First-principles data

[r2SCAN+rVV10] PbO in Pnma, under 2 GPa (remark: without LO-TO splitting): maximum zone-center phonon frequency (no LO-TO splitting) = 534 cm^-1
[PET-OMat-S (machine-learned potential)] TaWMo4 in Cmmm, -3% (010) biaxial strain, out-of-plane dimension fixed (remark: without LO-TO splitting): maximum zone-center phonon frequency (no LO-TO splitting) = 290 cm^-1
[GGA-PBEsol] Mo2RhPt in Pmmm (remark: without LO-TO splitting): maximum zone-center phonon frequency (no LO-TO splitting) = 227 cm^-1
[SevenNet-0 (machine-learned potential)] Sn2PbSi5 in P-42m (remark: without LO-TO splitting): maximum zone-center phonon frequency (no LO-TO splitting) = 393 cm^-1
[GGA-PBEsol] CsRbCdSnCl6 in R3 (remark: without LO-TO splitting): maximum zone-center phonon frequency (no LO-TO splitting) = 260 cm^-1
[HSE] ordered CdS0.2Te0.8 in R3m (remark: without LO-TO splitting): maximum zone-center phonon frequency (no LO-TO splitting) = 268 cm^-1
[r²SCAN] Mg2SiO4 in Cmc2_1 (remark: without LO-TO splitting): maximum zone-center phonon frequency (no LO-TO splitting) = 899 cm^-1; vs observed: Mg2SiO4 (Fd-3m): highest zone-centre phonon = 834 cm⁻¹ (Raman)
[PET-OMAD-S (machine-learned potential)] NbRuGe in P-6m2 (remark: without LO-TO splitting): maximum zone-center phonon frequency (no LO-TO splitting) = 265 cm^-1
[LDA] CdGaAsS in R3m (remark: without LO-TO splitting): maximum zone-center phonon frequency (no LO-TO splitting) = 322 cm^-1
[r²SCAN] CaPdO3 in Cmcm (remark: doubtful: two programs disagree under PBEsol; without LO-TO splitting): maximum zone-center phonon frequency (no LO-TO splitting) = 634 cm^-1
[GAM] RbZnAs in P6_3/mmc (remark: without LO-TO splitting): maximum zone-center phonon frequency (no LO-TO splitting) = 191 cm^-1
[GGA-PBEsol] ordered BeSiP1.5As0.5 in C2 (remark: without LO-TO splitting): maximum zone-center phonon frequency (no LO-TO splitting) = 600 cm^-1